First-principles data

CdHgTe2 (space group P3m1) was studied in DFT (r2SCAN), where its lowest optical phonon at the zone centre (negative if imaginary) equals 22.12 cm⁻¹, its mean lattice thermal conductivity at 300 K equals 1.382 W/(m K), its lattice thermal conductivity across the c axis at 300 K equals 1.396 W/(m K), its lattice thermal conductivity along the c axis at 300 K equals 1.353 W/(m K) and its mean lattice thermal conductivity at 300 K with a single isotope of each element equals 1.388 W/(m K).
stannite-type SnHgCu$_2$Se$_4$ was studied in DFT (LDA), where its volume equals 23.5 Å³ per atom. Measurements on SnHgCu2Se4 (I-42m) find a volume of 24.25 Å³/atom (diffraction).
Within DFT (PBEsol), HgCd$_5$Se$_4$Te$_2$ (space group P3m1) is found to have a bulk modulus of 47 GPa.
Within hybrid DFT (HSE06), W$_3$Ge (space group P4/mmm) is found to have a calculated band gap of 0.00 eV.
Mg2AuCu (space group Fm-3m, no. 225) was studied in DFT (LDA), where its formation energy equals -0.37 eV per atom.
RhNbZr$_2$ (space group P4/mmm) (at the lattice parameters of Zr$_2$NbAu) was studied in r2SCAN-L, where its density of states within about 0.2 eV of the Fermi level equals 1.171 states/eV per atom and its mean Fermi velocity equals 3.328 10⁵ m/s.
SnAuPd$_2$ (space group Fm-3m) was studied in DFT (LDA), where its formation energy equals -0.39 eV per atom.
MnW$_3$ (space group Cmmm) was studied in DFT (PBEsol) (remark: without LO-TO splitting), where its highest zone-center phonon equals 279 cm⁻¹.
Within DFT (PBEsol), ordered In$_{0.75}$Al$_{0.25}$As (space group Amm2) is found to have a lowest optical phonon at the zone centre (negative if imaginary) of 40.73 cm⁻¹, a mean lattice thermal conductivity at 300 K of 13.94 W/(m K) and a mean lattice thermal conductivity at 300 K with a single isotope of each element of 13.96 W/(m K).
Ba2RuSnO6 (space group P4/mmm) was studied in DFT (r2SCAN) (remark: doubtful), where its bulk modulus equals 167 GPa.
Within DFT (r2SCAN), In$_2$Sr (space group Imma) (remark: doubtful) is found to have a Drude plasma energy (mean over directions) of 3.013 eV.
Within GFN1-xTB (tight binding), W (space group Im-3m) (+0.75% uniaxial strain along [110]) is found to have a volume of 17.1 Å³ per atom. As measured, unstrained W (Im-3m) has a volume of 15.85 Å³/atom (diffraction).
Within r2SCAN0+SOC, CaAl2SnO6 (space group R3) is found to have a calculated smallest direct gap of 5.517 eV.
Rb$_2$Te$_5$ (space group C2/m) was studied in DFT (PBEsol) (remark: doubtful: the gap is so narrow that the bands may be crossed or inverted), where its calculated smallest direct gap equals 0.353 eV.
Within PET-OMat-S (machine-learned potential), Co2InGe2 (space group P-3m1) is found to have a formation energy of -0.05 eV per atom.
BiRhS (space group P2$_1$3) was studied in hybrid DFT (HSE06), where its formation energy equals -0.59 eV per atom.
Sn4CdPbS2Te4 (space group Cm) was studied in DFT (PBEsol), where its formation energy equals -0.34 eV per atom.
ordered W$_{0.5}$Mo$_{0.5}$Si$_2$ (space group P4/mmm) was studied in hybrid DFT (HSE06), where its formation energy equals -0.46 eV per atom.
Within r2SCAN+D3(BJ)-ATM, Rb$_3$TeF (space group Pm-3m) is found to have a volume of 33.0 Å³ per atom.
ordered Ta$_{0.25}$Nb$_{0.75}$Mo (space group Pmmm) (+1.6% [010] uniaxial strain, lateral dimensions fixed) was studied in HISS, where its calculated band gap equals 0.00 eV.
SrO4 (space group C2/c) was studied in hybrid DFT (HSE06) (remark: doubtful), where its calculated band gap equals 0.56 eV.
SnPdYLi (space group F-43m) was studied in PET-OMat-S (machine-learned potential), where its shear modulus (Hill average) equals 43.40 GPa, its Young's modulus (Hill average) equals 110.5 GPa, its elastic constant C11 equals 118.0 GPa, its elastic constant C12 equals 62.29 GPa, its elastic constant C44 equals 58.47 GPa and its Poisson's ratio (Hill average) equals 0.272.
Within MACE-MPA-0 (machine-learned potential), Cu$_2$BaP$_2$ (space group I4/mmm) is found to have a lowest optical phonon at the zone centre (negative if imaginary) of 20.46 cm⁻¹.
Ir$_7$Os (space group Fm-3m) was studied in hybrid DFT (HSE06), where its formation energy equals 0.03 eV per atom.
Within PET-OMat-S (machine-learned potential), Mg2Cd2SeS3 (space group Pmm2) is found to have a shear modulus (Hill average) of 37.00 GPa, a Young's modulus (Hill average) of 94.11 GPa, a highest zone-centre vibration of the computed cell of 264.8 cm⁻¹, an energy of mixing from MgCdS2 and MgCdSe2 in the Pmmn structure of 13.07 meV/atom, a Poisson's ratio (Hill average) of 0.272 and a longitudinal speed of sound in a polycrystal of 5.059 km/s.
Cu$_4$Ti$_3$Si$_2$ (space group P-62m) was studied in HSE12s, where its density of states within about 0.2 eV of the Fermi level equals 0.374 states/eV per atom.
PbZrO$_4$ (space group I4$_1$md) was studied in M06-SX, where its calculated smallest direct gap equals 3.002 eV.
Ga$_3$AsSb$_2$ (space group P6$_3$mc) was studied in DFT (r2SCAN), where its lowest optical phonon at the zone centre (negative if imaginary) equals 31.72 cm⁻¹, its mean lattice thermal conductivity at 300 K equals 19.14 W/(m K), its lattice thermal conductivity across the c axis at 300 K equals 21.55 W/(m K), its lattice thermal conductivity along the c axis at 300 K equals 14.33 W/(m K) and its mean lattice thermal conductivity at 300 K with a single isotope of each element equals 19.54 W/(m K).
Mg2Si2GeO8 (space group C2) was studied in HSE06+BSE, where its binding energy of the lowest direct exciton equals 0.748 eV and its refractive index at 589 nm with excitons equals 1.824.
Within hybrid DFT (HSE06), NiPtGeSi (space group Pmc2$_1$) is found to have a density of states within about 0.2 eV of the Fermi level of 0.172 states/eV per atom.
CBrN (space group Pmmn) (at 8 GPa) was studied in r2SCAN+rVV10, where its calculated smallest direct gap equals 4.979 eV.
orthorhombic magnesium silicon nitride (space group Pna2$_1$) (ε_[100] = +1.2%, uniaxial) was studied in DFT (r2SCAN), where its calculated smallest direct gap equals 5.115 eV. In the lab, MgSiN2 (Pna21) shows a smallest direct gap of 6.35 eV (film, optical transmittance).